Simulation summary

crystal, symmetry, theory, remark, result, experiment
Ta2FeCoPd4, Cmmm, HSE, -, calculated bandgap energy 0.0 eV, -
PbTiO3, Imma, GGA-PBEsol, without LO-TO splitting, highest phonon wavenumber at q = 0 (without LO–TO splitting) 757 cm⁻¹, "PbTiO3 (tetragonal perovskite, P4mm): highest zone-centre phonon = 626.8 cm⁻¹ (ceramic, 300 K, unpolarised Raman)"